DFT results

| formula | symmetry | case | theory | remark | result | experiment |
|---|---|---|---|---|---|---|
| CMoNZr | R3m | external pressure of 12 GPa | r2SCAN | - | unit-cell parameter a 3.143 Å; c 15.29 Å; calculated density 8.116 g cm⁻³; mean nearest-neighbour distance 2.188 Å; minimum first-shell distance around Zr 2.243 Å; d_max from Zr to its first coordination shell 2.245 Å | - |
| Cl₂F₆Fe | R3̄ | external pressure of 1.5 GPa | r2SCAN+D3(BJ) | - | unit-cell parameter a 7.070 Å; c 8.653 Å; calculated density 3.202 g cm⁻³; mean nearest-neighbour distance 1.787 Å; minimum first-shell distance around Cl 1.890 Å; d_max from Cl to its first coordination shell 1.890 Å | - |
| YCrO3 | Pnma | - | r2SCAN | not the ground state | unit-cell parameter a 5.548 Å; cell length b 7.552 Å; c 5.246 Å; calculated density 5.708 g cm⁻³; mean nearest-neighbour distance 2.037 Å; minimum first-shell distance around Y 2.230 Å | a = 5.519, b = 7.521, c = 5.232 Å (orthorhombic perovskite, 12 K, Pnma setting, neutron powder diffraction, on the paper's own axes), density = 5780 kg/m³, or 5.78 g/cm³ |
| fergusonite yttrium niobate | C2/c | -2.25% (010) biaxial strain | HSE06 | - | unit-cell parameter a 6.875 Å; cell length b 11.15 Å; c 4.952 Å; calculated density 5.734 g cm⁻³; mean nearest-neighbour distance 1.929 Å; minimum first-shell distance around Nb 1.837 Å | YNbO4 (C2/c): a = 7.645, b = 10.999, c = 5.317 Å (structure refinement by Weitzel & Schröcke, on the paper's own axes); unstrained YNbO4 (C2/c): density = 5.52 g/cm³ |
| I₅KNa₄ | Immm | - | HSE06 | - | unit-cell parameter a 4.653 Å; cell length b 6.692 Å; c 23.44 Å; calculated density 3.483 g cm⁻³; mean nearest-neighbour distance 3.248 Å | - |
| Nb5Ag | Cmmm | +0.8% uniaxial strain along [001] | r2SCAN | - | unit-cell parameter a 4.668 Å; cell length b 13.50 Å; c 3.398 Å; calculated density 8.881 g cm⁻³; mean nearest-neighbour distance 2.800 Å; minimum first-shell distance around Ag 2.887 Å | - |
| Ca₈H₈SeTe₃ | C2/m | - | r2SCAN | - | unit-cell parameter a 11.06 Å; cell length b 11.07 Å; c 6.648 Å; calculated density 3.543 g cm⁻³; mean nearest-neighbour distance 2.494 Å; lattice angle β of the conventional cell 114.4 ° | - |
| AuGeInS₂Se₂ | C2 | +1.6% strain applied along the [100] axis | HSE06 | - | unit-cell parameter a 8.024 Å; cell length b 10.79 Å; c 5.635 Å; calculated density 5.751 g cm⁻³; mean nearest-neighbour distance 2.358 Å; minimum first-shell distance around Ge 2.239 Å | - |
| HfSe₂SnTe₂ | P3m1 | external pressure of 3 GPa | r2SCAN+D3(BJ) | - | unit-cell parameter a 3.843 Å; c 24.80 Å; calculated density 7.437 g cm⁻³; mean nearest-neighbour distance 2.762 Å; minimum first-shell distance around Hf 2.672 Å; d_max from Hf to its first coordination shell 2.845 Å | - |
| AlNdSi₂ | P3̄m1 | - | PBEsol | - | unit-cell parameter a 4.094 Å; c 11.00 Å; calculated density 4.728 g cm⁻³; mean nearest-neighbour distance 2.577 Å; minimum first-shell distance around Nd 2.986 Å; d_max from Nd to its first coordination shell 3.478 Å | - |
| tin monosulfide (SnS) | Imm2 | +1% strain applied along the [001] axis | rev-vdW-DF2 | - | unit-cell parameter a 4.091 Å; cell length b 5.809 Å; c 4.156 Å; calculated density 5.070 g cm⁻³; mean nearest-neighbour distance 2.891 Å; minimum first-shell distance around Sn 2.891 Å | unstrained SnS (Pnma): density = 5.08 g/cm³ (288 to 298 K) |
| AlLa₄O₁₂Y₃ | P1̄ | -2.4% (100) biaxial strain | r2SCAN | - | unit-cell parameter a 5.863 Å; cell length b 5.784 Å; c 8.185 Å; calculated density 6.229 g cm⁻³; mean nearest-neighbour distance 2.136 Å; minimum first-shell distance around Al 1.971 Å | - |
| MgIn2O4 | Cmce | - | HSE06 | - | unit-cell parameter a 5.663 Å; cell length b 11.40 Å; c 5.354 Å; calculated density 6.111 g cm⁻³; mean nearest-neighbour distance 2.051 Å | - |
| Sb₃ScSe₄Te₂ | Cm | - | HSE06+D3 | - | unit-cell parameter a 20.11 Å; cell length b 4.012 Å; c 7.263 Å; calculated density 5.595 g cm⁻³; mean nearest-neighbour distance 2.715 Å; lattice angle β of the conventional cell 96.31 ° | - |
| Cd₃HgS₃Se | Amm2 | - | HSE06 | - | unit-cell parameter a 4.219 Å; cell length b 8.438 Å; c 11.92 Å; calculated density 5.579 g cm⁻³; mean nearest-neighbour distance 2.571 Å | - |
| Ga2PSb | P3m1 | - | PBEsol | - | unit-cell parameter a 4.072 Å; c 26.91 Å; calculated density 5.021 g cm⁻³; mean nearest-neighbour distance 2.444 Å | - |
| CuHfSn | P6₃mc | - | r2SCAN | - | unit-cell parameter a 4.444 Å; c 6.422 Å; calculated density 10.91 g cm⁻³; mean nearest-neighbour distance 2.680 Å; min. NN distance for Sn 2.606 Å | a = 4.437, c = 6.387 Å (polycrystal, powder X-ray diffraction) |
| AlNd₂Rh₂ | Immm | external pressure of 5 GPa | PBEsol | - | unit-cell parameter a 4.138 Å; cell length b 5.651 Å; c 8.275 Å; calculated density 8.947 g cm⁻³; mean nearest-neighbour distance 2.667 Å; average of the 10 shortest interatomic distances from the Rh site 2.838 Å | - |
| C₂Cl₁₆Si₆ | P1̄ | external pressure of 4.5 GPa | HSE06+D3 | - | unit-cell parameter a 8.042 Å; cell length b 8.411 Å; c 8.572 Å; calculated density 2.552 g cm⁻³; mean nearest-neighbour distance 1.964 Å; minimum first-shell distance around Si 1.873 Å | - |
| orthorhombic LaTiO3 | Pnma | -0.8% uniaxial strain along [001] | r2SCAN | - | unit-cell parameter a 5.633 Å; cell length b 7.908 Å; c 5.517 Å; calculated density 6.345 g cm⁻³; mean nearest-neighbour distance 2.101 Å; minimum first-shell distance around O 2.008 Å | LaTiO3 (orthorhombic perovskite, GdFeO3-type, Pnma): a = 5.644, b = 5.588, c = 7.901 Å (8 K, Pbnm setting, high-resolution neutron powder diffraction, on the paper's own axes) |
| CrSi | P213 | +3% biaxial strain in the (111) plane | r2SCAN | - | unit-cell parameter a 4.619 Å; calculated density 5.407 g cm⁻³; mean nearest-neighbour distance 2.312 Å; minimum first-shell distance around Cr 2.269 Å; d_max from Cr to its first coordination shell 2.941 Å; ε⊥ (normal to the (111) plane) -2.057 % | unstrained CrSi (cubic B20, P213): a = 4.629 Å (X-ray diffraction); unstrained CrSi (cubic, P213): density = 5.43 g/cm³ (theoretical density) |
| Mn₄PbSe₂Te₃ | I4̄m2 | - | r2SCAN | - | unit-cell parameter a 4.445 Å; c 32.34 Å; calculated density 5.030 g cm⁻³; mean nearest-neighbour distance 2.690 Å | - |
| SnGe4Se3Te2 | I4mm | +2% biaxial strain in the (110) plane | r2SCAN | - | unit-cell parameter a 4.187 Å; c 30.70 Å; calculated density 5.563 g cm⁻³; mean nearest-neighbour distance 2.680 Å; minimum first-shell distance around Ge 2.539 Å; d_max from Ge to its first coordination shell 3.492 Å | - |
| Ga3AlSe3S | P3m1 | - | r2SCAN+D3(BJ) | - | unit-cell parameter a 3.707 Å; c 31.97 Å; calculated density 4.410 g cm⁻³; mean nearest-neighbour distance 2.419 Å; minimum first-shell distance around Ga 2.366 Å; d_max from Ga to its first coordination shell 2.489 Å | - |
| Cs₂NiRh₂S₄ | Cmme | -1.6% (001) biaxial strain | HSE06 | - | unit-cell parameter a 9.800 Å; cell length b 14.97 Å; c 6.179 Å; calculated density 4.826 g cm⁻³; mean nearest-neighbour distance 2.489 Å; minimum first-shell distance around Cs 3.334 Å | - |
| simple cubic barium bismuthate | - | - | r2SCAN | - | unit-cell parameter a 4.370 Å; calculated density 7.847 g cm⁻³; mean nearest-neighbour distance 2.366 Å | BaBiO3 (orthorhombic): density = 7.88 g/cm³ |
| Pb10SSeTe8 | C2/m | - | PBEsol | - | unit-cell parameter a 31.94 Å; cell length b 4.496 Å; c 9.005 Å; calculated density 8.310 g cm⁻³; mean nearest-neighbour distance 3.114 Å; lattice angle β of the conventional cell 98.11 ° | - |
| C₃₈H₂₂ | P2₁/c | external pressure of 2 GPa | HSE06+D3 | - | unit-cell parameter a 11.16 Å; cell length b 5.710 Å; c 17.69 Å; calculated density 1.432 g cm⁻³; mean nearest-neighbour distance 1.154 Å; minimum first-shell distance around C 1.078 Å | C38H22 (P21/c): a = 11.787, b = 5.957, c = 18.334 Å (single crystal, 173 K, single-crystal X-ray diffraction, on the paper's own axes) |
| Al₃GaN₃P | Pm | - | r2SCAN | - | unit-cell parameter a 5.363 Å; cell length b 3.297 Å; c 5.738 Å; calculated density 3.661 g cm⁻³; mean nearest-neighbour distance 1.957 Å | - |
| Ag₂AlBaMg | I4̄m2 | +0.5% strain applied along the [110] axis | r2SCAN | - | unit-cell parameter a 4.533 Å; c 12.17 Å; calculated density 5.368 g cm⁻³; mean nearest-neighbour distance 2.899 Å; minimum first-shell distance around Ag 2.742 Å; d_max from Ag to its first coordination shell 3.000 Å | - |
| CoGeNiSi | Pm | -0.5% (001) biaxial strain | r2SCAN | - | unit-cell parameter a 5.137 Å; cell length b 3.268 Å; c 5.865 Å; calculated density 7.364 g cm⁻³; mean nearest-neighbour distance 2.280 Å; minimum first-shell distance around Si 2.238 Å | - |
| Hf3Si2 | P4/mbm | - | r2SCAN | - | unit-cell parameter a 6.999 Å; c 3.661 Å; calculated density 10.96 g cm⁻³; mean nearest-neighbour distance 2.621 Å | a = 7, c = 3.671 Å (U3Si2 type), density = 10.92 g/cm³ (U3Si2 type) |